At the RPBE level, zabuyelite (Li2CO3) [C2/c] shows a unit-cell edge length a of 8.455 angstrom, a b-axis lattice constant of 5.070 angstrom, a c of 6.599 angstrom and an interaxial angle β of 114.19 deg. As measured, Li2CO3 (C2/c) has a = 8.361, b = 4.977, c = 6.196 Å (298 K, neutron powder diffraction, on the paper's own axes).
According to vdW-DF-cx, Fe2As [P4/nmm, no. 129] has a unit-cell edge length a of 3.564 angstrom and a c of 5.798 angstrom. Experimentally, Fe2As (P4/nmm) has a = 3.63, c = 5.98 Å (C38).
According to r2SCANh, yttrium iron garnet (Y3Fe5O12) (r2SCAN+U relaxed structure) has a calculated band-gap energy of 2.78 eV. In the lab, it shows a band gap of 2.8 eV.
According to revTPSS, L12 LaPd3 [Pm-3m] has a unit-cell edge length a of 4.158 angstrom. In experiments on it, a = 4.234 Å (diffraction).
At the HSEsol level, NaAlGe [P4/nmm, no. 129] shows a formation enthalpy of -0.22 eV atom⁻¹.
According to r2SCAN+D4, Ba2GdInSe5 [Cmc21] has a Gd spin moment of 6.98 μ_B.
According to revTPSS, filled skutterudite PrRu4P12 has a mean atomic volume of 15.3 Å³/atom.
At the revPBE level, Eu3S4 [I-43d, no. 220] shows a formation enthalpy of -1.84 eV atom⁻¹.
At the G0W0 from r2SCAN level, YCd4O(BO3)3 [Cm, no. 8] (at the r2SCAN geometry) shows a calculated direct band gap of 4.50 eV.
According to LAK, rock-salt RbI [Fm-3m, no. 225] (remark: without LO-TO splitting) has a maximum zone-center phonon frequency (no LO-TO splitting) of 82 cm⁻¹. Measurements on RbI (Fm-3m) find a highest zone-centre phonon of 76 cm⁻¹ (film, far-infrared transmission).
At the HSE06 hybrid DFT level, epsilon-CoSi shows a formation enthalpy of -0.35 eV atom⁻¹. In the lab, CoSi (P213) shows a formation enthalpy of -0.5198 eV/atom.
According to r2SCANh, LuCoC2 [Amm2, no. 38] has a θ_D of 501 K. Experiment gives LuCoC2 (Amm2) a Debye temperature of 444 K (orthorhombic CeNiC2-type, calorimetric, low temperature specific heat).